DFT results

GaAl2N3 (Imm2), with the lattice vectors of ScAl2N3 / HSEsol / calculated band gap 3.96 eV [measured: GaAl2N3 (alloy, P63mc): band gap = 4.87 eV (film, optical transmittance and reflectance)]
CdHg2ZnS4 (I-42m) / PBEsol0+SOC / calculated band gap 1.99 eV
Al6Si5 (R-3c), -2.4% biaxial strain in the (0001) plane, other dimensions held / DFT-r2SCAN / calculated band gap 0.56 eV
WNb2CN2 (Amm2) / HSE12s+SOC / calculated band gap 0.00 eV
Ca3MgPSbI2 (Pm) / DFT-HSE06 / calculated band gap 1.35 eV
In3AlP2Sb2 (Cmm2), with the lattice vectors of In3AlP2As2 / evGW0@r2SCAN / calculated band gap 1.07 eV
Sc2Ti3Ir (R-3m) / r2SCAN+SOC / calculated band gap 0.00 eV
hexagonal K3Bi (P63/mmc) / WC (remark: doubtful: the gap is so narrow that the bands may be crossed or inverted) / calculated band gap 0.11 eV
Cu2ZnZrSe4 (I-42m), +4.5% shear deformation between [001] and [100] / DFT-HSE06 / calculated band gap 1.78 eV
GeO2 (C2/c) / DFT (LDA) / calculated band gap 3.38 eV [measured: GeO2 (rutile, P42/mnm): band gap = 4.68 eV]
Ta2CrIr (P4/mmm) / TPSS / calculated band gap 0.00 eV
HgZnTe2 (P-4m2), -3% biaxial strain in the (001) plane / DFT-PBEsol (remark: doubtful: the gap is so narrow that the bands may be crossed or inverted) / calculated band gap 0.03 eV
InGa3BBi5 (R3m), with the lattice vectors of InGa3BSb5 / HSE03 / calculated band gap 0.00 eV
ScZr3 (P-6m2) / HISS+SOC / calculated band gap 0.00 eV
MnGa2Se4 (I-4), (001) biaxial strain, ε = -1.2% / mBJ / calculated band gap 1.92 eV [measured: unstrained MnGa2Se4 (defective chalcopyrite, I-4): band gap = 2.67 eV (single crystal, 0 K, temperature-dependent optical absorption)]
MgHg2Zn3Te6 (P3m1), [0001] axis strained uniaxially by -2.4% / vdW-DF3-opt1 / calculated band gap 0.29 eV
Hg3Se2Te (C222) / DFT-HSE06 / calculated band gap 0.00 eV
InAl3N2Sb2 (Cm) / DFT-HSE06 / calculated band gap 0.00 eV
Cd5SSeTe3 (R3m), with the lattice vectors of Hg5SSeTe3 / rev-vdW-DF2 / calculated band gap 0.00 eV
K3H3BrCl2I3 (P1) / DFT-HSE06 / calculated band gap 5.02 eV
CuGa2AsS2 (I-4m2), uniaxial [100] strain of +2%, laterally clamped / DFT-HSE06 / calculated band gap 0.99 eV
B5P2AsBi2 (C2) / evGW0@r2SCAN / calculated band gap 1.55 eV
Cd3Zn2Se4Te (Imm2) / DFT-r2SCAN / calculated band gap 0.84 eV
Ga5PAs3Sb (Imm2) / r2SCAN+D3(BJ)-ATM / calculated band gap 0.80 eV